Computed values

With PBEsol with independent particles and HSE06's gap, at long wavelengths, we obtain for Cs2S2O7 (P1) (gap: HSE06, wavelength: 589, thickness: 500) an index of refraction n(λ → ∞) at the independent-particle level of 1.55 and a static birefringence Δn (IPA) of 0.010.

With DFT (r2SCAN), we obtain for Li5Sr4Mg11P4 (P4/nmm) a mass density of 2.43 g/cm^3, a signed distance to the hull of all other phases (positive above) of 33 meV per atom, a cohesive energy E_c of 2.53 eV per atom and a DOS at the Fermi level of 0.21 per eV per atom.

With G₀W₀@r2SCAN, we obtain for chalcopyrite ZnSnAs2 (I-42d) (start: r²SCAN) a smallest vertical quasi-particle gap at the G₀W₀ level with an r²SCAN reference of 0.69 eV and an energy difference between the lowest direct and fundamental quasiparticle gaps (G₀W₀, r²SCAN starting point) of 0.00 eV. Experiment gives it a band gap of 0.73 eV (chalcopyrite, 300 K).

Calculations on Ce2V2C3 (C2/m) with DFT (r2SCAN) yield a magnetization M of 0.00 μ_B/atom.

With DFT (r2SCAN), we obtain for half-Heusler LiZnN (remark: without LO-TO splitting) an ω_max(Γ) of 479 cm^-1.

Calculations on SnS (P21/m) with DFT (r2SCAN) yield an electron density-of-states effective mass of 0.29 mₑ, an effective electron mass m_n* in the direction of lowest mass of 0.18 mₑ, an electron effective mass in the heaviest direction of 0.21 mₑ, a vertical energy gap from the conduction band edge to the next band up of 0.53 eV, a hole DOS mass of 0.54 mₑ and a hole effective mass in the lightest direction of 0.10 mₑ. In experiments on SnS (Pnma), the electron mass is 0.45 m_e (density-of-states, approximate). In experiments on SnS (orthorhombic, Pnma), the hole mass is 0.95 m_e (density-of-states).

Calculations on Ba2GeP (Pnma) with r2SCAN+rVV10 yield an enthalpy of formation of -0.90 eV per atom.

With anisotropic Eliashberg theory in r2SCAN, we obtain for SrAg2Si2 (I4/mmm) a r2SCAN superconducting critical temperature from the anisotropic Eliashberg equations of 0.0 K.

With DFT (r2SCAN), we obtain for Cs2BaCeO4 (I-4) an enthalpy of formation of -2.51 eV per atom.

With r2SCAN+rVV10, we obtain for La3Sn (Pm-3m) a magnetization M of 0.15 μ_B/atom.

With DFT (r2SCAN), we obtain for SrZn2 (P6/mmm) a volume per atom of 25.0 Å³/atom. As measured, SrZn2 (Imma) has a volume of 24.28 Å³/atom (diffraction).

With hybrid DFT (HSE06), we obtain for Na2SrZnBi2 (R-3m) a calculated direct gap E_g^dir of 1.07 eV, a mass density of 4.81 g/cm^3 and a signed distance to the hull of all other phases (positive above) of 82 meV per atom.

Calculations on LaCo2Ge2 (I4/mmm) with DFT (r2SCAN) yield an enthalpy of formation of -0.54 eV per atom.

Calculations on skutterudite BaRu4Sb12 with DFT (r2SCAN) yield a mass density of 8.06 g/cm^3, a signed distance to the hull of all other phases (positive above) of -25 meV per atom, a cohesive energy E_c of 3.79 eV per atom and a DOS at the Fermi level of 0.38 per eV per atom.

With DFT (r2SCAN), we obtain for CaGeN2 (I-42d) a calculated Kane energy parameter of the lowest vertical band-to-band transition of 3.17 eV.

Calculations on Sc3RhC4 (Immm) with r2SCAN+rVV10 yield a magnetization M of 0.00 μ_B/atom.

Calculations on Zn2SeBr2 (I-4m2) with HSE06+D3 yield a calculated E_gap of 3.48 eV.

With r2SCAN+rVV10, we obtain for K3Ba2Bi3 (I-42m) a mass density of 4.96 g/cm^3, a signed distance to the hull of all other phases (positive above) of 43 meV per atom and a cohesive energy E_c of 2.64 eV per atom.

With a learned potential, which relaxed it where DFT didn't, we obtain for Li3Cu3Zn2Si4 (P-6m2) a volume V from ML-potential-only geometry optimization of 13.41 Å³/atom, a formation energy after relaxation with a machine-learned potential only of 0.002 eV per atom and an energy above hull after MLIP-only relaxation of 180 meV per atom.

Calculations on NiAs-type TiS with DFT (r2SCAN) yield a mass density of 4.45 g/cm^3, a signed distance to the hull of all other phases (positive above) of 65 meV per atom and a DOS at the Fermi level of 0.72 per eV per atom. Measurements on it find a density of 4.46 g/cm³.

With GW (G₀W₀@r2SCAN), we obtain for 2H-PbI2 (P-3m1) (start: r²SCAN) a calculated E_gap of 3.49 eV. In the lab, it shows a band gap of 2.3 eV (hexagonal, 300 K, direct).

With DFT (r2SCAN), we obtain for Zr6PtSb2 (P-62m) a mass density of 8.26 g/cm^3, a signed distance to the hull of all other phases (positive above) of -46 meV per atom, a cohesive energy E_c of 5.81 eV per atom and a DOS at the Fermi level of 0.65 per eV per atom.

Calculations on Rb3Lu2(AsO4)3 (C2) with DFT (r2SCAN) yield a signed distance to the hull of all other phases (positive above) of 30 meV per atom.

Calculations on CsBiCl2F2 (Cmcm) with r2SCAN+rVV10 yield a frequency of the lowest Γ-point optical mode of -26 cm^-1 and a highest Γ-point phonon frequency including LO–TO splitting of 560 cm^-1.

With r2SCAN+rVV10, from the Fermi surface, we obtain for Zr5P3Te4 (P-3m1) a mean plasma frequency of 3.01 eV.

Calculations on TlAlF4 (I4/mcm) with hybrid DFT (HSE06) yield a calculated direct gap E_g^dir of 5.46 eV, a mass density of 5.96 g/cm^3 and a signed distance to the hull of all other phases (positive above) of -10 meV per atom. As measured, TlAlF4 (tetragonal, P4/mmm) has a density of 6.09 g/cm³.

Calculations on Rb2AgP (Cmcm) with r2SCAN+rVV10 yield an enthalpy of formation of -0.41 eV per atom.

With r2SCAN+rVV10, we obtain for KBe2H2F3 (P31m) a mass density of 2.05 g/cm^3 and a cohesive energy E_c of 4.14 eV per atom.

Calculations on LaPt3Si (P4mm) with DFT (r2SCAN) yield a magnetization M of 0.00 μ_B/atom.

With DFT (r2SCAN), we obtain for Li2TlBi3F16 (P-4) an enthalpy of formation of -2.43 eV per atom.

Calculations on NaSrPt2 (P-6m2) with r2SCAN+rVV10 yield a maximum Drude plasma frequency of 8.02 eV and an ω_p,max/ω_p,mid of 8.2.

Calculations on osbornite (TiN) with derived from r2SCAN and from Eliashberg theory (on PBEsol's linear response) yield a thermodynamic critical field H_c at 0 K of 110 mT.